Calculated properties

We ran DFT (PBE) on monoclinic Ti$_{3}$NbO$_{8}$ (space group C2/m, #12) (remark: doubtful: the average over energy may be far from the value at the Fermi level itself, and can even change the other way) and found that its density of states within about 0.4 eV of the Fermi level is 0.360 states/eV per atom and its spin polarisation near the Fermi level is 19.79 %.

When Tl2Mn4O9 (space group C2/m) is calculated with DFT (r2SCAN), the magnetic moment is 0.80 μB/atom.

When tetragonal PtSi$_{4}$ (space group P4/nbm, #125) is calculated with DFT (r2SCAN) (remark: doubtful: the k-mesh, or the interpolation on it, may be too coarse), the density of states within about 0.2 eV of the Fermi level is 0.267 states/eV per atom.

When tetragonal Ti$_{2}$ZrBa$_{3}$O$_{9}$ (space group P4mm, #99) (ε$_{biax}$ = -2.4% in the (001) plane) is calculated with DFT (PBEsol), the energy relative to the unstrained cell is 12.82 meV/atom and the mean in-plane stress, positive in tension is -6.071 GPa.

We ran PET-MAD-S 1.6 (machine-learned potential) on orthorhombic NbTaZr$_{2}$N$_{4}$ (space group Pmm2, #25) (ε$_{biax}$ = +1% in the (001) plane) and found that its volume is 11.5 Å³/atom.

We ran DFT (PBEsol) on Nb2CoCuSn2 (space group P3m1) and found that its density of states within about 0.2 eV of the Fermi level is 0.801 states/eV per atom.

When HfTi4Se10 (space group P-3m1) (-1.2% biaxial strain in the (0001) plane) is calculated with optB88-vdW, the volume is 22.7 Å³/atom.

When MgGeN2 (Pna21) is measured, the band gap is 4.28 eV (film, optical transmittance). When trigonal magnesium germanium nitride (space group P3m1, #156) is calculated with RPBE, the calculated band gap is 0.00 eV.

We ran DFT (PBE) on hexagonal WTaS$_{4}$ (space group P$\bar{6}$m2, #187) and found that its density of states within about 0.2 eV of the Fermi level is 0.403 states/eV per atom.

When Al4SeS3 (space group Pm) is calculated with DFT (PBEsol) (remark: doubtful), the volume is 23.5 Å³/atom.

When tetragonal Ba$_{8}$As$_{4}$OH$_{2}$ (space group I4/mmm, #139) is calculated with DFT (PBEsol) (remark: doubtful), the volume is 29.7 Å³/atom.

When a two-dimensional structure of Zn$_{2}$PBr (-0.75% uniaxial strain along the shortest lattice vector) is calculated with revPBE+SOC, the calculated smallest direct gap is 0.347 eV.